C6H6BIO2 (P-1), at a pressure of 1.5 GPa
functional: rVV10
average volume per atom: 10.7 Å3/atom
observed: C6H6BIO2 (P-1) at ambient pressure: volume 12.37 Å³/atom (193 K, diffraction)

tungsten dioxide (Fm-3m)
functional: GGA-PBEsol
average volume per atom: 9.8 Å3/atom
observed: WO2 (P21/c): volume 11.09 Å³/atom (diffraction)

AlLa2Pd4Pt2 (C2/m), +2.4% uniaxial deformation along [001]
functional: GGA-PBEsol
average volume per atom: 18.7 Å3/atom

MgPb2Se4Zn (Pm)
functional: r²SCAN
average volume per atom: 30.9 Å3/atom

Ga4AlAs5 (I-4), +0.5% biaxial strain in the (001) plane
functional: GFN1-xTB (tight binding)
average volume per atom: 23.7 Å3/atom

Ga3SSe2 (P3m1)
functional: HSE06+D3
average volume per atom: 24.0 Å3/atom

Nb9Ti (P4/mmm)
functional: GFN1-xTB (tight binding)
average volume per atom: 18.6 Å3/atom

Au2Ta3 (I4/mmm)
functional: r²SCAN
average volume per atom: 17.6 Å3/atom

AsCd2CsRbSb (P4mm)
functional: r²SCAN
average volume per atom: 33.4 Å3/atom

CrMo4Si3 (I4/mcm), (100) biaxial strain, ε = -0.5%
functional: GGA-PBEsol
average volume per atom: 13.4 Å3/atom

As2Ca3CdN2Zn2 (Pm)
functional: GGA-PBEsol
average volume per atom: 18.1 Å3/atom

hexagonal FeGe (P6/mmm)
functional: LDA
average volume per atom: 13.4 Å3/atom
observed: FeGe (P213): volume 12.89 Å³/atom (diffraction)